Computed values

According to rev-vdW-DF2, ordered Cd₀.₅Hg₀.₅Se₀.₂₅Te₀.₇₅ [Pmm2, No. 25] has a V/N of 35.0 Å^3/atom.
At the DFT (PBEsol) level, Bi₂CaO₆ [P3̄1m, No. 162] shows a me* of 0.33 m0.
At the MACE-MPA-0 (machine-learned potential) level, TiPdPtGa [F-43m] shows a lowest q = 0 optical phonon frequency ν_opt (minus sign if imaginary) of 76.30 cm^-1.
At the HSE06+D3 level, SiH3I [Pmn21] (on the lattice of SiH3Br) shows a ⟨dNN⟩ of 1.668 angstrom and a mean first-shell distance ⟨R⟩ for the I site of 2.436 angstrom.
At the DFT (PBEsol) level, ordered Mg₀.₂₅Cd₀.₅Zn₀.₂₅Te [Pmm2, No. 25] shows a direction-averaged hole mass mh (harmonic mean) of 0.220 m0, a Voigt–Reuss–Hill shear modulus of 15.10 GPa, an E_Hill of 40.43 GPa, a Poisson's ratio (Hill) of 0.339 and a vL (polycrystal) of 3.417 km/s.
According to DFT (r2SCAN), Bi₂Se₃ [R3̄c, No. 167] has a calculated electronic band gap of 0.92 eV. Experiment gives Bi2Se3 (rhombohedral tetradymite, R-3m) a band gap of 0.22 eV (10 K, luminescence).
At the SOGGA level, B2 AuMg [Pm-3m] (+2.25% biaxial strain in the (001) plane, other dimensions held) (remark: without LO-TO splitting) shows a highest phonon wavenumber at q = 0 (without LO–TO splitting) of 195 cm^-1.
According to AM05, ordered HgSe₀.₇₅S₀.₂₅ [Amm2, No. 38] (-1.5% uniaxial strain along [010]) has an E_strained − E_unstrained of 0.672 meV/atom and a uniaxial stress (tension positive) of -0.494 GPa.
According to DFT (PBEsol), GaRhTiMg [F4̄3m, No. 216] has a bulk elastic modulus of 143 GPa.
According to DFT (PBEsol), Na3LiSr2O4 [Cm] (-1% biaxial strain in the (100) plane) has a calculated electronic band gap of 2.82 eV.
At the hybrid DFT (HSE06) level, Y6Sb3Te2Se [C2/m] shows an average DOS within approximately ±0.4 eV of the Fermi level of 0.332 states/eV per atom and an energy of mixing ΔE_mix (reference states: Y₂SbTe and Y₂SbSe, both in space group P4/mmm) of -3.415 meV/atom.
At the DFT (PBEsol) level, Ga₂NiHf₆ [P6̄2m, No. 189] shows a calculated electronic band gap of 0.00 eV.
At the SevenNet-0 (machine-learned potential) level, RhRbTe₂ [R3̄m, No. 166] shows a Voigt–Reuss–Hill shear modulus of 12.43 GPa, an E_Hill of 33.81 GPa, an elastic constant C11 of 66.28 GPa, an elastic constant C12 of 35.90 GPa, an elastic constant C13 of 29.54 GPa and an elastic constant C33 of 47.98 GPa.
According to HISS+SOC, Ba2Rh [P-3m1] (on the lattice of Ba2Au) has an average DOS within approximately ±0.2 eV of the Fermi level of 0.669 states/eV per atom and an average Fermi velocity of 4.396 10⁵ m/s.
At the DFT (r2SCAN) level, ordered AuAl₀.₅Ga₀.₅S₂ [I4̄, No. 82] (on the lattice of Ag2AlGaS4) (remark: without LO-TO splitting) shows a highest phonon wavenumber at q = 0 (without LO–TO splitting) of 417 cm^-1.
According to DFT (r2SCAN), TlRb₂KCl₆ [R3̄, No. 148] has a ΔEf of -1.74 eV per atom.
At the MACE-MPA-0 (machine-learned potential) level, Mo2RuNi [Cmmm] shows a V/N of 14.0 Å^3/atom.
At the MACE-MPA-0 (machine-learned potential) level, PtRh₂Hf [P4/mmm, No. 123] (remark: without LO-TO splitting) shows a highest phonon wavenumber at q = 0 (without LO–TO splitting) of 181 cm^-1.
According to TM, BeMg₃Te₄ [P4̄3m, No. 215] has a calculated direct gap Eg,dir of 2.595 eV.
At the DFT (PBEsol) level, CrN [I4/mmm, No. 139] shows a magnetic moment of 0.00 μ_B/atom.
At the DFT (r2SCAN) level, ordered CsK₀.₅Rb₀.₅AuP [Pm, No. 6] shows an average bond length from Cs to its 15 closest atoms of 3.859 angstrom and an average bond length from K to its 15 closest atoms of 3.871 angstrom.
At the PET-OMat-S (machine-learned potential) level, Zn₂ScLa [P4/mmm, No. 123] shows an elastic constant C44 of 34.38 GPa and a Poisson's ratio (Hill) of 0.310.
According to DFT (PBEsol), body-centered cubic Nb (-2% biaxial strain in the (001) plane) has a ρλ perpendicular to the c-axis of 3.716 10⁻¹⁶ Ω m², a c-axis resistivity scaling figure of merit (ρ0λ) of 3.863 10⁻¹⁶ Ω m², an E_strained − E_unstrained of 12.19 meV/atom and a half-trace of the in-plane stress tensor (compression negative) of -5.811 GPa.
At the DFT (PBEsol) level, ordered Cd₂Sn₀.₅Si₀.₅O₄ [P2/m, No. 10] shows a V/N of 11.8 Å^3/atom.
According to hybrid DFT (HSE06), AlBN₂ [P4̄m2, No. 115] (at 10 GPa) has a calculated electronic band gap of 4.44 eV.
According to DFT (PBEsol), KLi2As [Pmmn] has a frequency of the highest optical mode at Γ in the computed cell of 441.1 cm^-1.
At the SevenNet-l3i5 (machine-learned potential) level, CuAsS [Pmn2₁, No. 31] shows a V/N of 17.6 Å^3/atom. As measured, CuAsS (Pnma) has a volume of 19.37 Å³/atom (diffraction).
According to MS-PBEl, VNb₂Hf₂N₅ [P3m1, No. 156] has an average DOS within approximately ±0.2 eV of the Fermi level of 0.345 states/eV per atom.
According to PET-OMAD-S (machine-learned potential), ordered Mg₀.₁₂₅Zn₀.₈₇₅S₀.₁₂₅Se₀.₈₇₅ [P3m1, No. 156] has a bulk elastic modulus of 62 GPa.
At the DFT (PBEsol) level, Cu₃CoPr₂B₄ [C222, No. 21] shows an average bond length from Cu to its 4 closest atoms of 2.118 angstrom.
At the r2SCAN+rVV10 level, alpha-GeS (+0.8% uniaxial strain along [001]) shows a calculated direct gap Eg,dir of 1.309 eV. Measurements on unstrained GeS (Pnma) find a smallest direct gap of 1.6 eV (single crystal, room-temperature absorption).
At the r2SCAN+rVV10 level, ordered Sn₀.₂₅Ge₀.₇₅Se₀.₅S₀.₂₅Te₀.₂₅ [Pm, No. 6] shows a volumetric mass density of 5.349 g/cm3, a ⟨dNN⟩ of 2.580 angstrom, a cell parameter a of 4.752 angstrom, a unit cell dimension b of 3.901 angstrom, a c-axis lattice parameter of 10.96 angstrom and a β (conventional cell) of 90.82 degrees.